Computed values

[SevenNet-0 (machine-learned potential)] BiRuLa₂O₆ (R3, #146): elastic constant C44 = 23.62 GPa, Poisson's ratio (Hill average) = 0.400, longitudinal speed of sound in a polycrystal = 3.924 km/s, transverse speed of sound in a polycrystal = 1.601 km/s, elastic Debye temperature = 217.2 K
[PET-OMAD-S (machine-learned potential)] zinc-blende InP: shear modulus (Hill average) = 31.61 GPa, Young's modulus (Hill average) = 81.32 GPa, elastic constant C11 = 90.39 GPa, elastic constant C12 = 49.95 GPa, elastic constant C44 = 42.64 GPa, Poisson's ratio (Hill average) = 0.286 [measured: shear modulus 33 GPa, Young's modulus 89 GPa, C11 102.8 GPa (sphalerite), C12 56.1 GPa (zincblende, 300 K), C44 46 GPa (cubic ZnS structure), Poisson's ratio 0.36]
[PBE+D3(BJ)] InGaCdO₄ (R3m, #160): calculated band gap = 0.59 eV
[DFT-r2SCAN] Cs₃RbFe₂O₅ (C2/c, #15): largest spin moment on one atom = 3.850 μB
[DFT-PBEsol] YScAl₂N₄ (R3̄m, #166): density = 4.819 g/cm³, mean distance to the nearest neighbour = 2.155 Å, lattice constant a = 3.112 Å, lattice constant c = 30.05 Å, mean distance from the Al site to its 6 nearest neighbours = 2.117 Å
[DFT-PBEsol] Cu2TlSe2 (I4/mmm), -1.5% uniaxial strain along [100]: density of states within about 0.2 eV of the Fermi level = 0.450 states/eV per atom, energy relative to the unstrained cell = 0.807 meV/atom, uniaxial stress, positive in tension = -0.836 GPa
[DFT-r2SCAN] ScVCl₆ (P3̄1m, #162): density of states within about 0.2 eV of the Fermi level = 0.681 states/eV per atom, spin polarisation near the Fermi level = 100 %, largest spin moment on one atom = 1.708 μB
[DFT-PBE] HfN (F-43m): density of states within about 0.2 eV of the Fermi level = 0.324 states/eV per atom, mean Fermi velocity = 7.369 10⁵ m/s
[DFT-PBE] SnGeSb₄Te₈ (Cm, #8), ε_[001] = -1%, uniaxial: longest distance from Sn to its first shell of neighbours = 3.530 Å, mean transverse strain = 0.123 %
[MACE-MPA-0 (machine-learned potential)] TiIrSi₂ (P4/mmm, #123) (remark: doubtful: it relaxed to a cell whose proportions differ from the given one's by over 8%): shear modulus (Hill average) = 49.61 GPa, Young's modulus (Hill average) = 139.0 GPa, elastic constant C11 = 289.1 GPa, elastic constant C12 = 232.8 GPa, elastic constant C13 = 205.6 GPa, elastic constant C33 = 260.2 GPa
[DFT-PBEsol] Cd₂Ta₂O₇ (Fd3̄m, #227), ε_[110] = +1%, uniaxial: energy relative to the unstrained cell = 0.778 meV/atom, uniaxial stress, positive in tension = 2.217 GPa
[PBE+D3(BJ)] black As, ε_[001] = +3%, uniaxial: density of states within about 0.2 eV of the Fermi level = 0.063 states/eV per atom, energy relative to the unstrained cell = 1.380 meV/atom, uniaxial stress, positive in tension = 0.685 GPa
[DFT-r2SCAN] Ir₂GaSn (P6̄m2, #187) (remark: doubtful): density of states within about 0.2 eV of the Fermi level = 0.340 states/eV per atom
[PBEsol+U] MgCd₂SnO₄ (P3m1, #156), cell parameters taken from MgCd₂ZnO₄: density of states within about 0.2 eV of the Fermi level = 0.108 states/eV per atom
[DFT-PBEsol] Cu₂Al₂S₃Se (C2, #5): formation energy = -0.78 eV/atom
[PBE+D3(BJ)] Al4S3Se3 (P2/m), +1.5% uniaxial strain along [100]: calculated smallest direct gap = 0.655 eV
[DFT-r2SCAN] Co (Fd3̄m, #227): bulk modulus = 200 GPa [measured: Co (P63/mmc): bulk modulus 190.1 GPa (single crystal, from single-crystal elastic constants)]
[PET-OMat-S (machine-learned potential)] TaVSe₅ (I4mm, #107), 1 GPa: volume = 37.0 Å³/atom
[DFT (LDA)] Cs4TiSnCl12 (P4/mmm): calculated band gap = 2.23 eV
[GFN1-xTB (tight binding)] Si₃Ge₂Sn (P3m1, #156), +3.6% (0001) biaxial strain: volume = 25.5 Å³/atom
[r2SCAN+rVV10] Sn₄S₇Se (Pm, #6), ε_[100] = +1.5%, uniaxial: calculated band gap = 1.00 eV
[DFT-PBEsol] ZnGeN2 (P21/c): volume = 11.9 Å³/atom [measured: ZnGeN2 (Pna21): volume 11.40 Å³/atom (diffraction)]
[DFT (LDA)] TaNbTe₅ (Pm, #6): calculated band gap = 0.00 eV
[DFT-PBE] Al3P2As (I-4m2): formation energy = -0.58 eV/atom